First-principles data

## Ba2 P2 S6 (space group P21/c, no. 14)
DFT-HSE06 results
calculated direct band gap: 4.26 eV
calculated SOC-corrected band gap: 4.26 eV
experimental value: band gap 4.3 eV (powder, 295 K, UV-vis diffuse reflectance)

## sodium tin oxide Na2Sn4O9 (space group P-3c1, no. 165)
the study of doping limits (r2SCAN, against HSE06's band edges) results
n-type dopability limit below the conduction-band minimum (CBM): -1.04 eV
p-type Fermi-level pinning energy above the valence-band maximum: 1.82 eV

## yttrium platinum sulfide Y4PtS2 (space group Cmcm, no. 63)
r2SCAN+rVV10 results
calculated bandgap energy: 0.00 eV

## yttrium zinc carbide Y3ZnC3 (space group Pmma, no. 51), (101) slab
r2SCAN+D4 results
remark: perhaps lowered by a distortion
specific surface energy: 1.31 J m⁻²

## Ag24Mg7ScF48 (space group P-1)
DFT-r2SCAN results
crystallographic density D_x: 5.79 g/cm³
signed distance to the hull of all other phases (positive above): 30 meV/atom
cohesive energy per atom: 3.63 eV/atom
N(E_F): 0.24 per eV per atom

## PdSe2 (space group C2/c)
HSEsol results
magnetic moment per atom: 0.00 μ_B/atom

## La2MgMoO6 (space group P-1)
r2SCAN+U results
crystallographic density D_x: 6.47 g/cm³
signed distance to the hull of all other phases (positive above): -6 meV/atom

## BaSi2-type BaGe2
DFT-r2SCAN results
magnetic moment per atom: 0.00 μ_B/atom

## zirconium molybdenum carbide Zr4MoC5 (space group R3m, no. 160), spin-restricted
DFT-r2SCAN results
mean atomic volume: 12.5 Å³ per atom

## sodium strontium phosphide NaSrP (space group P-62m, no. 189), (10-10) slab
DFT-r2SCAN results
specific surface energy: 0.78 J m⁻²

## As2 S1 Te2 (space group R-3m, no. 166), (0001) slab, against: water
HSE06, as a correction to r2SCAN results
HSE06 ionization potential: 5.09 eV
E_vac − E_C (HSE06): 4.04 eV

## copper nickel oxide CuNi2O4 (space group I41/amd, no. 141), (001) slab, slab: large
DFT-r2SCAN results
H adsorption energy (r2SCAN): -1.45 eV
r2SCAN-calculated adsorption energy E_ads for CH3: 0.00 eV
ΔE(H*) − ΔE(CH3*) computed with r2SCAN: -1.44 eV

## bismuth gallium zirconium oxide Bi15GaZr8O40 (space group P1, no. 1)
r2SCANh results
calculated bandgap energy: 3.12 eV

## gallium bismuth arsenide Ga2BiAs (space group P-4m2, no. 115), face: (0 0 1), rich: Bi
r2SCAN+rVV10 results
E_surf of the energetically preferred (001) termination in the Bi-rich limit: 0.62 J m⁻²
WF of the (001) termination with the lowest surface energy at the Bi-rich chemical potential limit: 5.00 eV

## lutetium mercury oxide Lu2HgO4 (space group C2/m, no. 12)
DFT-r2SCAN results
B_0: 132 GPa

## magnesium palladium antimonide MgPd2Sb (space group Fm-3m, no. 225), (111) slab
r2SCAN+rVV10 results
specific surface energy: 1.22 J m⁻²